Simulation summary

| compound | symmetry | case | measured | functional | remark | result |
|---|---|---|---|---|---|---|
| orthorhombic ZnAg2MgBa | Imm2 | - | - | HISS | - | theoretical band-gap energy 0.00 eV |
| trigonal ZrHf2S3Se3 | P3m1 | - | - | rVV10 | doubtful: the gap is so narrow that the bands may be inverted | hole effective mass (harmonic mean over directions) 0.266 m_0 |
| orthorhombic MoNbHf4 | Cmmm | - | - | DFT (r2SCAN) | - | electronic DOS in a window of about ±0.4 eV centered on the Fermi energy 1.031 states/eV per atom; frequency of the highest optical mode at Γ in the computed cell 212.2 cm-1; mixing energy relative to Hf5Mo and Nb5Mo in the Cmmm structure 75.01 meV atom⁻¹ |
| Ta2NbSi6 | C222 | - | - | DFT (r2SCAN) | - | electronic DOS in a window of about ±0.2 eV centered on the Fermi energy 0.313 states/eV per atom |
| orthorhombic GaInSc3N5 | Imm2 | - | - | DFT (LDA) | - | theoretical band-gap energy 1.03 eV |
| hexagonal AgIrMg4Ge2 | P-6m2 | - | - | DFT (r2SCAN) | - | mean atomic volume 18.1 Å3/atom |
| BaAu2SnTe2Se2 | C2 | - | - | DFT (PBEsol) | doubtful: it relaxed to a cell whose proportions differ from the given one's by over 8% | mean atomic volume 30.5 Å3/atom |
| tetragonal VYO4 | I41/amd | - | volume 13.28 Å³/atom (diffraction) | DFT (r2SCAN) | - | mean atomic volume 13.3 Å3/atom |
| wurtzite CdTe | - | ε_[0001] = +1%, uniaxial | - | hybrid DFT (HSE06) | - | mean transverse strain ε_trans -0.277 % |
| orthorhombic GaZn4Ge | Pmmm | - | - | r²SCAN+SOC | - | theoretical band-gap energy 0.00 eV |
| Ba2AlTaO6 | Fm-3m | - | - | r²SCAN+D3(BJ)-ATM | - | E_form -3.35 eV/atom |
| monoclinic Sn2Si3C3 | Pm | -0.5% (100) biaxial strain | - | DFT (r2SCAN) | without LO-TO splitting | highest-frequency Γ mode without LO–TO splitting 989 cm-1 |
| orthorhombic Pt2Nb | Immm | ε = +3% along [010], all other strain components zero | - | HISS | - | lowest ω_opt(Γ) (< 0 if imaginary) 100.2 cm-1 |
| tetragonal GaPt2Zr2Sb | I-42d | - | - | DFT (PBEsol) | - | bulk modulus K 148 GPa |
| rhombohedral LuLi2O6I | R-3 | P = 8 GPa | - | DFT (r2SCAN) | - | mean atomic volume 10.6 Å3/atom |
| trigonal AlIn7N8 | P3m1 | - | - | DFT (r2SCAN) | doubtful | average lattice thermal conductivity at 300 K 48.35 W/m·K; phonon thermal conductivity perpendicular to the c-axis at 300 K 56.41 W/m·K |
| orthorhombic Mg2Cd2STeSe2 | Amm2 | - | - | DFT (PBEsol) | - | bulk modulus K 47 GPa |
| orthorhombic Zn3CdSeTe3 | Amm2 | - | - | DFT (LDA) | - | theoretical band-gap energy 0.86 eV |
| PdPt2As2 | R-3m | - | - | DFT (PBEsol) | without LO-TO splitting | highest-frequency Γ mode without LO–TO splitting 214 cm-1 |
| orthorhombic Ga3CdCa | F222 | - | - | hybrid DFT (HSE06) | - | theoretical band-gap energy 0.00 eV |
| rhombohedral Ge3C | R3m | ε_[11-20] = -0.75%, uniaxial | - | DFT (PBEsol) | doubtful: the average over energy may be far from the value at the Fermi level itself, and can even change the other way | electronic DOS in a window of about ±0.2 eV centered on the Fermi energy 0.171 states/eV per atom |
| tetragonal ZnAgAu2 | P4/mmm | P = 8 GPa | - | MS-B86bl | - | electronic DOS in a window of about ±0.2 eV centered on the Fermi energy 0.260 states/eV per atom; mean Fermi speed 12.08 10⁵ m/s |
| triclinic Ga3AlSe6 | P1 | - | - | B3LYP | - | theoretical band-gap energy 2.19 eV |
| tetragonal FeAuI4 | I-4 | - | - | DFT (PBEsol) | not the ground state; without LO-TO splitting | highest-frequency Γ mode without LO–TO splitting 228 cm-1 |